Calculated properties

Ni1 Si1 (space group Pmmn), (001) surface, film thickness 14.0 Å by PBEsol → density of states within about 0.2 eV of the Fermi level 0.406 states/eV per atom
ferroelectric LiTaO$_3$, (11$\bar{2}$0) surface, film thickness 10.4 Å by PBE → calculated band gap 3.49 eV; vs experimental value: bulk LiTaO3 (R3c): band gap = 4.7 eV
beta-Ga$_2$O$_3$ by HSE06@PBE → calculated band gap 3.67 eV; vs experimental value: band gap = 4.6 eV (beta, monoclinic, powder, 300 K, diffuse reflectance)
InSe (space group Pnnm) by MACE-MPA-0+D3(BJ) (machine-learned potential) → volume 25.9 Å³/atom
Co7 Fe9 (space group Pm$\bar{3}$m), substitutional Zn on the Fe site (next to 8 Fe), 1-in-18 replacement by SevenNet-0 (machine-learned potential) → substitution energy 0.21 eV
cubic perovskite CsCdBr$_3$ by r²SCAN → lattice constant a 5.545 Å, density 4.723 g/cm³, mean distance to the nearest neighbour 3.002 Å, mean distance from Cs to its 12 nearest neighbours 3.921 Å; vs experimental value: a = 5.33 Å (diffraction); CsCdBr3 (hexagonal, P63/mmc): density = 4.77 g/cm³
NaCd3 (space group Fm-3m) by PBE+D3+SOC → volume 22.5 Å³/atom
Hg2 O4 Si1 (space group Fddd), substitutional Ga on the Si site, 1-in-4 replacement by vdW-DF-cx (remark: doubtful: the moment doesn't fit the electron count, so bands are partly filled on this k-mesh) → net spin moment of the cell 0.883 μB, largest spin moment on one atom 0.084 μB
Mn1 S3 Sb1 (space group R$\bar{3}$), neutral S-on-Sb antisite, 30-atom cell, μ$_i$ = μ$_i$(pure element) by r2SCAN+rVV10 (remark: doubtful: it includes the strain energy of another functional's geometry) → formation energy 1.64 eV
Re1 S1 Te1 (space group F$\bar{4}$3m), (001) surface, film thickness 15.2 Å by RPBE (remark: doubtful: it includes the strain energy of another functional's geometry) → surface energy 0.36 J/m2
tr6-CaSi$_2$, neutral Si vacancy (site 2 of 2), supercell of 24 atoms, under silicon-rich conditions by PBEsol → formation energy 2.39 eV
γ-TiCu (space group P4/nmm), (001) surface, 5.8 Å film by LDA → density of states at the Fermi level 2.741 states/eV per atom
B1 Fe1 Ni1 (space group Ima2), (010) surface, film thickness 5.0 Å by r²SCAN → net magnetic moment 0.93 μB/atom
Ga2 O4 Zn1 (space group I4$_1$/amd), substitutional Mn on the Zn site, 1-in-4 replacement by PBEsol → lattice constant a 5.922 Å, lattice constant c 8.375 Å, mean distance from the doped site to its 4 nearest neighbours 2.009 Å, change in volume per atom 0.825 %
zinc-blende InP (space group F$\bar{4}$3m) by GFN1-xTB (tight binding) → shear modulus (Hill average) 25.26 GPa, Young's modulus (Hill average) 67.42 GPa, elastic constant C11 90.65 GPa, elastic constant C12 56.72 GPa, elastic constant C44 32.97 GPa, Poisson's ratio (Hill average) 0.335; vs experimental value: shear modulus = 33 GPa, Young's modulus = 93.8 GPa (zincblende, isotropic polycrystal average), C11 = 101.1 GPa, C12 = 57.6 GPa (cubic ZnS structure), C44 = 45.6 GPa (298 K), Poisson's ratio = 0.369 (zincblende, single crystal, 300 K, stress and transverse strain within {111} plane, from measured elastic constants, ultrasonic wave velocities)
O4 W1 Zn1 (space group C2/c), free-standing 2D crystal, number of layers: 1 by PBE+D3(BJ) → formation energy -1.85 eV/atom